{"compound": "low cristobalite (O2Si)", "system": "(100) surface, 5.1 Å film", "method": "PBE0@PBE", "computed minimum direct band gap [eV]": 8.378, "experiment": "bulk O2Si (P42/mnm): optical gap = 8.75 eV (single crystal, 290 K, optical absorption threshold)"}
{"compound": "Ni-Cu compound Ni2Cu5", "space_group": "C2/m", "method": "DFT (PBEsol)", "electronic density of states near the Fermi level (within about 0.2 eV) [states/eV per atom]": 0.520}
{"compound": "Sr-Mg-Sc-Cd compound SrMgScCd", "system": "slab cut parallel to the (110) plane, about 8 Å thick, with Ba for the outermost Sr", "method": "DFT (PBE)", "electronic density of states near the Fermi level (within about 0.2 eV) [states/eV per atom]": 0.997}
{"compound": "Ge5Si3", "space_group": "P1", "system": "neutral germanium monovacancy (V(Ge)) (site 10 of 10), 32-atom cell", "method": "DFT (PBE)", "mean outward NN displacement Δr around the defect [Å]": -0.150, "maximum displacement of a host atom from its unrelaxed position [Å]": 0.466}
{"compound": "fcc Co (110)", "system": "6.1 Å film", "method": "DFT (PBEsol)", "magnetization M [μB per atom]": 1.71}
{"compound": "GeSb2Se4", "system": "tellurium dopant on a selenium site (Te(Se)) (site 4 of 4) in a sheet, 1 in 16", "method": "r2SCAN+rVV10", "remark": "doubtful", "electron affinity χ [eV]": 4.48}
{"compound": "zirconium titanium silicide ZrTiSi2", "space_group": "Pmn21", "method": "DFT (r2SCAN)", "remark": "doubtful: it includes the strain energy of another functional's geometry", "formation energy per atom [eV/atom]": -0.88}
{"compound": "AlAsGaN (11-20)", "space_group": "P3m1", "system": "7.2 Å film", "method": "DFT (PBEsol)", "remark": "doubtful: it includes the strain energy of another functional's geometry", "surface energy [J/m2]": 0.19}
{"compound": "copper tin phosphide CuSnP2", "space_group": "I-42d", "system": "(110) surface, 3.9 Å film", "method": "DFT (LDA)", "remark": "doubtful: it includes the strain energy of another functional's geometry", "surface energy [J/m2]": 0.86}
{"compound": "indium aluminum arsenide In2AlAs3", "space_group": "I-4m2", "system": "silicon dopant on an arsenic site (Si(As)) (next to 2 Al and 2 In), 1 in 15", "method": "DFT (r2SCAN)", "a-axis length [Å]": 4.211, "c-axis lattice parameter [Å]": 17.91, "average nearest-neighbor distance at the 4-coordinate dopant site [Å]": 2.512, "volumetric strain based on volume per atom [%]": 0.073}
{"compound": "N2PbSi", "space_group": "P3m1", "system": "freestanding sheet, 1 layer", "method": "HSE06@PBE", "computed VBM–CBM gap [eV]": 1.98}
{"compound": "SSe2Zn3", "space_group": "P3m1", "system": "neutral sulfur self-interstitial (S(i)), 24-atom cell, from the pure elements", "method": "DFT (PBE)", "formation energy [eV]": 1.97}
{"compound": "Fe (001)", "space_group": "Fm-3m", "system": "15.3 Å film", "method": "DFT (PBEsol)", "remark": "doubtful", "surface energy [J/m2]": 3.82, "experiment": "Fe (Im-3m): mean surface energy = 1.95 J/m²"}
{"compound": "Ba-Fe-Al compound BaFe2Al9", "space_group": "P6/mmm", "system": "neutral aluminum monovacancy (V(Al)) (10-fold site), 24-atom cell", "method": "DFT (PBEsol)", "electronic density of states near the Fermi level (within about 0.4 eV) [states/eV per atom]": 0.542}
{"compound": "Fe2PBr", "space_group": "P4mm", "system": "sheet, 2 layers", "method": "PBE+D3(BJ)", "remark": "doubtful", "E_vac − E_F [eV]": 5.36}
{"compound": "niobium tungsten molybdenum selenide Nb2WMoSe8", "space_group": "Pmm2", "system": "neutral selenium monovacancy (V(Se)) (next to 2 Mo and 1 Nb), 24-atom cell", "method": "optB88-vdW", "remark": "doubtful: the cells may differ in a second way, such as a distortion that only some of them made, so their differences needn't come from the stated change", "electronic density of states near the Fermi level (within about 0.4 eV) [states/eV per atom]": 0.436}
{"compound": "yttrium silver telluride YAgTe2", "space_group": "P-421m", "system": "(100) surface, 3.5 Å film", "method": "DFT (PBEsol)", "surface energy [J/m2]": 0.63}
{"compound": "Cs2LiInCl6", "space_group": "Fm-3m", "system": "neutral Cs vacancy, 30-atom cell", "method": "DFT (PBEsol)", "computed widest band gap in the vicinity of the Fermi level [eV]": 2.857, "computed HOMO-LUMO gap [eV]": 0.000}
{"compound": "Si2GeN4", "space_group": "Fd-3m", "method": "PET-OMAD-S (machine-learned potential)", "excess enthalpy over a mechanical mixture of Fd-3m Si3N4 and Fd-3m Ge3N4 [meV/atom]": -51.32}
{"compound": "rucklidgeite (Bi2PbTe4)", "system": "neutral copper in an interstitial position (Cu(i)), 28-atom cell, from the pure elements", "method": "DFT (r2SCAN)", "remark": "doubtful: it includes the strain energy of another functional's geometry", "formation energy [eV]": 1.11}
{"compound": "magnesium zinc oxide MgZn2O3", "space_group": "P3m1", "system": "neutral oxygen monovacancy (V(O)) (site 4 of 6), 36-atom cell, from the pure elements", "method": "DFT (PBEsol)", "formation energy [eV]": 3.85}
{"compound": "Pb2Bi2Te5", "space_group": "Cm", "system": "(010) surface, 6.3 Å film", "method": "PET-OMAD-S (machine-learned potential)", "surface energy [J/m2]": 0.12}
{"compound": "lithium manganese cobalt arsenide Li2MnCoAs2", "space_group": "P-4m2", "system": "(001) surface, 18.7 Å film", "method": "DFT (PBE)", "remark": "doubtful", "surface energy [J/m2]": 0.33}
{"compound": "iron titanium sulfide FeTi2S4", "space_group": "C2/m", "system": "(001) surface, 15.2 Å film", "method": "DFT (r2SCAN)", "electronic density of states near the Fermi level (within about 0.2 eV) [states/eV per atom]": 0.441}